DFT results

At the r2SCAN+SOC level, Ta₂O₅ (Pmmn, #59) (-1% biaxial strain in the (001) plane) shows a computed Eg (direct) of 3.625 eV. Experiment gives unstrained Ta2O5 (Amm2) a band gap of 4.0 eV (powder, diffuse reflectance).
At the PBEsol level, cubic KTaO₃ (-2.4% uniaxial strain along [001]) shows a computed Eg (direct) of 2.715 eV. In experiments on unstrained KTaO3 (Pm-3m), the smallest direct gap is 4.35 eV (single crystal, spectroscopic ellipsometry).
According to HSE06, Fr₄Au₄Se₃S (Imm2, #44) (at 1.5 GPa) has a computed Eg (direct) of 2.759 eV.
According to HLE17, Ga₂SeTe₂ (Imm2, #44) (at 4 GPa) has a computed Eg (direct) of 1.517 eV. In the lab, Ga2SeTe2 (defect zincblende, vacancies without long-range order, F-43m) at ambient pressure shows a band gap of 1.27 eV (optical transmission and reflectance).
At the SCAN+rVV10 level, GeCl₃ (R3̄, #148) (on the lattice of SiCl3) shows a computed Eg (direct) of 3.875 eV.
At the DSH level, SnZn3SSe3 (P3m1) shows a computed Eg (direct) of 1.893 eV.
According to HISS, Hg₂Cd₃S₄Se (R3m, #160) (+3% biaxial strain in the (0001) plane) has a computed Eg (direct) of 1.155 eV, an E(ε) − E(0) of 14.74 meV atom⁻¹ and an average in-plane normal stress (+ tensile, − compressive) of 2.989 GPa.
According to PBEsol, PbSi₄C₅ (I4̄m2, #119) has a computed Eg (direct) of 0.778 eV.